Simulation summary

Calculations on Al3Ru6TaZr2 (Cmmm) with HSE12s yield a volume per atom of 14.8 Å^3/atom.
With GFN1-xTB (tight binding), we obtain for 8H-silicon carbide (P6_3mc) (uniaxial [1-100] strain of -1.5%) a volume per atom of 11.2 Å^3/atom. When unstrained SiC (8-layer polytype, P63mc) is measured, the volume is 10.34 Å³/atom (diffraction).
Calculations on Cu4IrRh (P4/mmm) with BEEF-vdW yield a volume per atom of 13.1 Å^3/atom.
Calculations on La4Hg3Ga (R-3m) with vdW-DF3-opt2 yield a volume per atom of 28.3 Å^3/atom.
With HISS, we obtain for Al2GaZn2 (I4/mmm) a volume per atom of 17.9 Å^3/atom.
With DFT-PBEsol, we obtain for Be3HgTe4 (P-43m) (biaxial ε∥ = -3%, (110) plane) a volume per atom of 24.1 Å^3/atom.
Calculations on ordered Ge0.5Si4.5C (Pmm2) (uniaxial [100] strain of +1.6%) with DFT-r2SCAN yield a volume per atom of 16.7 Å^3/atom.
Calculations on MgNi4Sc (F-43m) with DFT-r2SCAN yield a volume per atom of 13.0 Å^3/atom.
With DFT-PBEsol, we obtain for Al2In2N3Sb (Cm) a volume per atom of 17.0 Å^3/atom.
Calculations on ordered AgGaS0.5Te1.5 (C2) (1.5 GPa) with WC yield a volume per atom of 26.8 Å^3/atom.
With DFT (LDA), we obtain for GaGeSb (R-3m) a volume per atom of 26.5 Å^3/atom.
Calculations on FeNiRe (P3m1) with PET-OMat-S (machine-learned potential) (remark: not the ground state) yield a volume per atom of 12.7 Å^3/atom.
Calculations on Li2CN2 (R-3m) with DFT-r2SCAN yield a volume per atom of 10.5 Å^3/atom. Experimentally, Li2CN2 (I4/mmm) has a volume of 11.78 Å³/atom (diffraction).
Calculations on ordered Sn0.5Ge2.5Pb (Cmm2) with DFT (LDA) yield a volume per atom of 26.8 Å^3/atom.
With r2SCAN+rVV10, we obtain for La2Pt2O3N (Fmmm) a volume per atom of 14.4 Å^3/atom.
Calculations on ordered Sn0.5Si0.5O2 (I-4) (uniaxial [100] strain of -2.4%) with DFT-r2SCAN yield a volume per atom of 17.5 Å^3/atom.
With r2SCAN+SOC, we obtain for AlNb2V3 (R-3m) (biaxial ε∥ = -1.2%, (11-20) plane) a volume per atom of 15.0 Å^3/atom.
With DFT-PBEsol, we obtain for gold (Au) (Fm-3m) a volume per atom of 17.0 Å^3/atom. In experiments on it, the volume is 16.96 Å³/atom (diffraction).
Calculations on IrMgRuTi (Imm2) with MACE-MPA-0 (machine-learned potential) yield a volume per atom of 14.9 Å^3/atom.
With LAK, we obtain for magnesium silicide (Mg2Si) (Fm-3m) (biaxial ε∥ = -1%, (111) plane) a volume per atom of 20.6 Å^3/atom. In experiments on unstrained Mg2Si (Fm-3m), the volume is 21.22 Å³/atom (diffraction).
With DFT-r2SCAN, we obtain for RhNiSi4 (R-3m) a volume per atom of 14.0 Å^3/atom.
Calculations on HfAu4Ag (C2/m) with SevenNet-0 (machine-learned potential) yield a volume per atom of 18.5 Å^3/atom.
Calculations on Si4GePt3 (R3) with DFT-PBEsol yield a volume per atom of 16.6 Å^3/atom.
Calculations on AsNbOs (F-43m) with TPSSh yield a volume per atom of 17.7 Å^3/atom.
With DFT-HSE06, we obtain for AsNbZr (I4/mmm) (biaxial ε∥ = +0.8%, (001) plane) a volume per atom of 18.4 Å^3/atom.
With LAK, we obtain for C4Hf3V (Pm-3m) a volume per atom of 11.9 Å^3/atom.
Calculations on Al2BCHf4 (P-3m1) with DFT-r2SCAN yield a volume per atom of 17.2 Å^3/atom.
Calculations on CsSeTeY (R3m) with DFT-PBEsol yield a volume per atom of 34.4 Å^3/atom.
Calculations on ordered Ga0.25Al0.75As (P-4m2) with DFT-PBEsol yield a volume per atom of 22.8 Å^3/atom.
Calculations on C2CuK (P4/mmm) with SCAN yield a volume per atom of 22.1 Å^3/atom. Measurements on C2CuK (P42/mmc) find a volume of 22.92 Å³/atom (diffraction).
With PET-OMat-S (machine-learned potential), we obtain for ordered Sr0.5Ca0.5GeSe2 (P2/m) (biaxial ε∥ = -2.4%, (001) plane) a volume per atom of 25.4 Å^3/atom.
With DFT-r2SCAN, we obtain for Si (Ia-3) (-3% biaxial strain in the (001) plane) a volume per atom of 17.5 Å^3/atom. In the lab, unstrained Si (Ia-3) shows a volume of 18.26 Å³/atom (diffraction).